Simulation summary

KW3Te3 [P63/m], (11-20) surface by r2SCAN+rVV10 -> surface energy 0.34 J/m2
ScNb3Mo2N6 [P-6], (11-20) surface by r²SCAN -> surface energy 2.73 J/m2
Mn5Si [C2/m], (101) surface by r²SCAN -> work function 4.52 eV
Hg4Be3SnTe8 [P-4], (111)-oriented surface by r2SCAN+rVV10 -> surface energy 0.23 J/m2
AlWO4 [P21/c], (210)-oriented surface by r2SCAN+U -> surface energy 1.50 J/m2
K3TlTaO3F3 [I4mm], interstitial H by the study of a defect in DD-RSH-CAM (on r2SCAN+rVV10's structures) -> interstitial hydrogen's donor level below the conduction-band bottom, by DD-RSH-CAM 1.02 eV, defect's acceptor level by DD-RSH-CAM, above the valence-band top 4.41 eV, defect's deepest level by DD-RSH-CAM, from the nearer band edge 1.02 eV
CaIrO3 [C2/m] by r²SCAN (remark: the magnetic order is undecided) -> magnetic moment 0.00 μB/atom [expt.: CaIrO3 (Cmcm): saturation moment per atom = 0.008 μB (polycrystal, 5 K, SQUID magnetometry)]
Cs3Lu2Sc7Te12 [C2/m] by r2SCAN+rVV10 -> formation energy -1.44 eV/atom
CoTa2F12·2H2O [P-1] by r2SCAN+rVV10 -> formation energy -2.65 eV/atom
Ta2Si [I4/mcm], dilute Cu solute by GGA-PBEsol -> heat of solution of Cu -0.37 eV, heat of solution of Cu at saturation -0.17 eV, change of volume by one atom of Cu -0.7 Å³, excess of the heat at saturation over that from the element 0.20 eV
Rb15Ga(BF4)Br15 [R3m] by r2SCAN+rVV10 -> formation energy -2.11 eV/atom
UPt7Hg2 [C2/m] by r²SCAN -> formation energy -0.38 eV/atom
Y3O2 [P63/mmc] by r²SCAN -> magnetic moment 0.00 μB/atom
KZr3O2N2 [P-3m1] by r²SCAN (remark: the magnetic order is undecided) -> magnetic moment 0.09 μB/atom
CrVO4-type VPO4 [Cmcm], (010) surface by r²SCAN -> ionization potential 6.92 eV
Mo3As4 [P63/m], interstitial H by r2SCAN+rVV10 -> binding energy of one added H atom -0.44 eV, volume that one added H atom takes up -0.8 Å³, change of the cell's net moment with one H atom added 0.00 μB